Within GAM, FeRbSe2 in C2/c is found to have a formation energy of -0.60 eV atom⁻¹. Ca3PBr3 in Pm-3m (-0.5% uniaxial strain along [001]) was studied in GGA-PBEsol, where its strain energy equals 0.240 meV/atom and its applied uniaxial stress (σ > 0 for tension) equals -0.476 GPa. zinc-blende gallium antimonide in F-43m (-1.5% biaxial strain in the (110) plane) was studied in M05, where its calculated minimum direct band gap equals 1.598 eV. Experimentally, unstrained GaSb (sphalerite, F-43m) has a band gap of 0.7 eV. Within GGA-PBEsol, W4TiTa3 in Cmmm (remark: without LO-TO splitting) is found to have a highest-frequency Γ mode without LO–TO splitting of 273 1/cm. Within r²SCAN, ScNi2Ge2 in I4/mmm is found to have an intrinsic resistivity at 300 K of 27.2 uOhm cm. Pt3Au2 in R-3m was studied in GGA-PBEsol, where its formation energy equals 0.04 eV atom⁻¹. Within HSE12s+SOC, Al2In3As3Sb2 in R3m is found to have an atomic volume of 28.7 Å³ per atom. α-nickel(II) sulfide in P63/mmc was studied in GGA-PBEsol, where its formation energy equals -0.39 eV atom⁻¹. When it is measured, the formation enthalpy is -92.8 kJ/mol (NiAs type, 298 K). rutile tin dioxide in P42/mnm (+1.5% biaxial strain in the (100) plane, other dimensions held) was studied in GGA-PBEsol, where its strain energy equals 7.027 meV/atom and its ⟨σ_∥⟩ (tension positive) equals 6.411 GPa. Ca3SSe2 in P-3m1 was studied in GGA-PBEsol, where its bulk modulus B equals 55 GPa. Within HSE, CdAg5Sr in I-4m2 (on the lattice of SrAg5In) is found to have a calculated band gap E_g of 0.00 eV. ZnCoRe2 in P4mm (on the lattice of Mn2CoZn) was studied in r²SCAN (remark: without LO-TO splitting), where its highest-frequency Γ mode without LO–TO splitting equals 226 1/cm. Within GGA-PBEsol, lithium niobite in P63/mmc is found to have an a of 2.891 Å, a cell length c of 10.39 Å, a ρ of 5.821 g cm⁻³, an average nearest-neighbor distance ⟨d_NN⟩ of 2.110 Å and a Nb–neighbour distance averaged over the 6 closest atoms of 2.125 Å. Measurements on it find a = 2.9, c = 10.46 Å (experimental value quoted from earlier work). Within r²SCAN, Be4CdMgTe6 in P3m1 is found to have an atomic volume of 26.3 Å³ per atom. Within evGW0@r²SCAN, ScZnRhO4 in Imma (+0.75% biaxial strain in the (100) plane) is found to have a calculated minimum direct band gap of 2.430 eV. B6Sb5P in P31m (+4.5% shear strain between [11-20] and [0001]) was studied in GGA-PBEsol (remark: without LO-TO splitting), where its highest-frequency Γ mode without LO–TO splitting equals 701 1/cm.